Simulation summary

Q: What does SevenNet-0 (machine-learned potential) give for Ga_Si in PdNiGeSi (Pmn21) (1/8 substitution) (remark: doubtful: it relaxed to a cell whose proportions differ from the given one's by over 8%)?
A: The substitution energy E_sub is 0.03 eV.

Task: estimate the PET-OMAD-S (machine-learned potential) result for ordered ScAl1.5Ga0.5 (R-3m).
Answer: GH 60.90 GPa, VRH Young's modulus 146.7 GPa, maximum zone-centre vibrational frequency of the computational cell 452.1 1/cm, formation energy referenced to the Fd-3m phases of ScAl2 and ScGa2 -15.53 meV/atom, Poisson's ratio (Hill) 0.204 and longitudinal sound velocity vl (polycrystalline) 6.551 km/s

In experiments on SiO2 (phase not stated), the mean surface energy is 0.287 J/m².
Q: What does PW91 give for the (001) surface of alpha-cristobalite silica (7.0 Å slab) (remark: doubtful: it includes the strain energy of another functional's geometry)?
A: The surface energy is 1.97 J m-2.

Q: What does r2SCAN+D4 give for Bi3Sb3SeS2Te6 (Cm) (remark: doubtful: it includes the strain energy of another functional's geometry)?
A: The formation energy referenced to the R3m phases of BiSbSeTe2 and BiSbSTe2 is 2.485 meV/atom.

Task: estimate the PBE result for the (001) surface of Hf2TiC3 (Immm) (19.1 Å film) (remark: doubtful: it includes the strain energy of another functional's geometry).
Answer: surface energy 3.61 J m-2

Q: What does r2SCAN give for the (100) surface of HfWO4 (Pmn21) (9.1 Å slab) (remark: doubtful: so small a gap may close between the k-points)?
A: The theoretical E_gap is 0.03 eV.

Q: What does LDA give for the (001) surface of Ag (silver) (Fm-3m) (12.0 Å slab)?
A: The N(E) within ~0.2 eV of EF is 0.253 states/eV per atom.

Q: What does r2SCAN give for ordered In0.5Ga0.5Te (R-3m)?
A: The N(E) within ~0.4 eV of EF is 0.399 states/eV per atom.

In the lab, bulk PbWO4 (I41/a) shows a band gap of 4.7 eV (thermoluminescence and photocurrent).
Q: What does rev-vdW-DF2 give for the (001) surface of scheelite-type PWO (I41/a) (6.0 Å slab)?
A: The theoretical minimum direct band gap is 3.576 eV.

Task: estimate the SevenNet-l3i5 (machine-learned potential) result for the (11-20) surface of PtCoOSe (R3m) (6.3 Å slab).
Answer: surface energy 0.30 J m-2

In the lab, LaSn3 (Pm-3m) shows a formation enthalpy of -243 kJ/mol (give or take 0.021, by direct calorimetry).
Task: estimate the PBE result for AuCu3-type lanthanum tristannide.
Answer: ΔHf -0.58 eV/atom

Measurements on Nb (Im-3m) find a mean surface energy of 2.1 J/m² (high temperature, printed temperature unit doubtful).
Q: What does LDA give for the (110) surface of body-centered cubic niobium (13.8 Å slab)?
A: The surface energy is 2.43 J m-2.

Task: estimate the SevenNet-l3i5 (machine-learned potential) result for Bi_Zn in LaZnPO (P4/nmm) (-2.4% biaxial strain in the (001) plane (indexed on the ordered cell), 1 in 8).
Answer: substitution energy E_sub 3.38 eV

Task: estimate the PBEsol result for the (11-20) surface of ordered In0.4Ga0.2Al0.4As (R3m) (8.3 Å slab).
Answer: mean nearest-neighbour distance 2.493 angstrom, separation of the film's two opposite outermost atomic planes 7.181 angstrom and shortest interatomic contact 2.429 angstrom

Q: What does PBEsol give for the (11-20) surface of Sc2Y (R-3m) (5.0 Å film)?
A: The mean nearest-neighbour distance is 3.074 angstrom, the separation of the film's two opposite outermost atomic planes is 3.495 angstrom and the shortest interatomic contact is 3.019 angstrom.

Q: What does r2SCAN+D3(BJ)-ATM give for MoReS2Te2 (Imm2)?
A: The N(E) within ~0.4 eV of EF is 0.386 states/eV per atom.

Q: What does EAM (force field) give for the (11-20) surface of MgAl (R-3m) (9.2 Å film)?
A: The surface energy is 0.70 J m-2.

Task: estimate the PBE result for the (10-10) surface of TiCoSi (P-62m) (20.6 Å slab).
Answer: work function Φ 3.81 eV

Q: What does MACE-MPA-0 (machine-learned potential) give for In_Sc× (site 1 of 2) in ordered Sc0.4In0.4Ga0.2N (Cm) (30 atoms per supercell, pure elements as reference)?
A: The ΔEf is 4.57 eV.

When Si0.5Ge0.5 (alloy, amorphous) is measured, the optical gap is 1.43 eV (film, hydrogenated a-Si,Ge:H, about 50 at.% Ge, magnetron sputtered, Tauc plot).
Task: estimate the optB88-vdW result for the (110) surface of zincblende Si0.5Ge0.5 (H-passivated thin film, t = 11.8 Å).
Answer: theoretical E_gap 1.12 eV

Task: estimate the PBE result for an ultrathin sheet of WSSe (R3m) (1-layer slab) (remark: doubtful).
Answer: me* 0.66 mₑ

Task: estimate the PBEsol result for Sb substituting for S in a sheet of HfS2 (7.14% Sb).
Answer: work function Φ 5.79 eV

Q: What does PBE give for the (100) surface of ordered Ga0.4Al0.6As (Imm2) (4.1 Å slab)?
A: The ionization potential (IP) is 5.47 eV.

Q: What does HSE06@PBE give for an ultrathin sheet of BiSb3Se2Te4?
A: The theoretical E_gap is 1.02 eV.

Q: What does PBEsol give for the (010) surface of M'-lutetium tantalate (5.4 Å slab)?
A: The ionization potential (IP) is 7.77 eV.

Task: estimate the r2SCAN result for an ultrathin sheet of Ti2SnS3Se3 (remark: doubtful: so small a gap may close between the k-points).
Answer: theoretical E_gap 0.09 eV

Q: What does vdW-DF give for the (010) surface of NiAgAl2 (C2/m) (8.5 Å film) (remark: doubtful: it includes the strain energy of another functional's geometry)?
A: The surface energy is 1.17 J m-2.

Task: estimate the r2SCAN result for K2TaNbO6 (I4mm).
Answer: cell volume per atom 12.8 Å^3/atom

Q: What does SevenNet-l3i5 (machine-learned potential) give for the (100) surface of SrCu2O3 (Pmmn) (7.9 Å slab)?
A: The surface energy is 0.72 J m-2.

Task: estimate the r2SCAN result for the (110) surface of YPtSb (yttrium platinum antimonide) (F-43m) (6.9 Å slab).
Answer: surface energy 1.25 J m-2

Task: estimate the LDA result for Pb3Sn2Se2Te3 (C2).
Answer: cell volume per atom 29.5 Å^3/atom

Q: What does PBEsol give for the (10-10) surface of cinnabar cadmium telluride (P3121) (17.0 Å slab)?
A: The surface energy is 0.48 J m-2.